First-principles data

According to r²SCAN, TiSi5N8 (No. 174) has a net spin moment of 0.00 μ_B/atom.

Experiment gives LaP (Fm-3m) a volume of 27.34 Å³/atom (diffraction). According to HSE, LaP (P63/mmc) has a mean atomic volume of 28.5 Å³/atom.

As measured, NaC (I41/acd) has a density of 1.58 g/cm³ (288 K). According to r2SCAN+rVV10, NaC (sodium carbide) (No. 71) has a ρ_calc of 1.21 g/cm3, a decomposition energy (negative if stable) of 24 meV atom⁻¹, a cohesive energy of 4.40 eV per atom and a DOS at the Fermi level of 0.30 per eV per atom.

At the r2SCAN+rVV10 level, Y3MgN (Pm-3m) shows a bulk modulus B of 76 GPa.